Calculated properties

HfAl2Si in I4/mmm was studied in r2SCAN, where its cell volume per atom equals 16.2 Å3/atom.

Within r2SCAN+rVV10, indium(II) selenide in Pbca is found to have a cell volume per atom of 26.8 Å3/atom.

ordered Sn₀.₅Ge₀.₅Se₀.₅S₀.₅ in Pmn2₁ was studied in r2SCAN, where its electron effective mass for density of states calculations equals 0.55 m0, its hole DOS mass equals 1.71 m0, its minimum energy separation to the next conduction band for states near the CBM equals 1.53 eV, its m*_e along the lightest axis equals 0.09 m0, its m*_e along the heaviest axis equals 1.48 m0 and its energy separation between the CBM and the opposite-spin conduction band edge equals 0.00 eV.

Within r2SCAN, Li2BeGeS4 in I-4 is found to have a density ρ of 2.53 g cm⁻³, a decomposition energy ΔE_d (compound minus competing phases) of -13 meV atom⁻¹ and a cohesion energy of 3.92 eV/atom.

Within HSE06, K2NiF4-type distrontium titanate is found to have an optical permittivity ε_opt of 4.21, a wavenumber of the lowest optical phonon at the Γ point of 115 1/cm, a highest phonon frequency at Γ with the non-analytical term correction of 729 1/cm, a static birefringence of 4.95 and a frequency of the softest polar mode of 127 1/cm. Experiment gives Sr2TiO4 (I4/mmm) an electronic permittivity of 4.5 (powder, infrared reflectivity fit).

Within r2SCAN+rVV10, Cd₂ISb in I4̄2d is found to have a rigidity modulus of 8 GPa and a Young's modulus of 22 GPa.

AlGaSb₄Te₅Zn₆ in P2₁ was studied in r2SCAN+rVV10, where its ΔE_f equals -0.34 eV/atom.

Be3Zr2O7 in P-421m was studied in r2SCAN, where its net magnetic moment μ equals 0.00 μB per atom.

Nb₃ZnZr in P4mm was studied in r2SCAN, where its net magnetic moment μ equals 0.00 μB per atom.

The (102) surface of CaNiCuP2 in P4/nmm (no spin) was studied in r2SCAN, where its electron work function equals 4.14 eV.

β-strontium carbodiimide in R3̄m was studied in r2SCANh, where its cell volume per atom equals 17.1 Å3/atom. In the lab, it shows a volume of 17.12 Å³/atom (293 K, diffraction).

PtS₄Se₄Sn₃ in P3̄m1 was studied in r2SCAN+rVV10, where its rigidity modulus equals 22 GPa and its Young's modulus equals 55 GPa.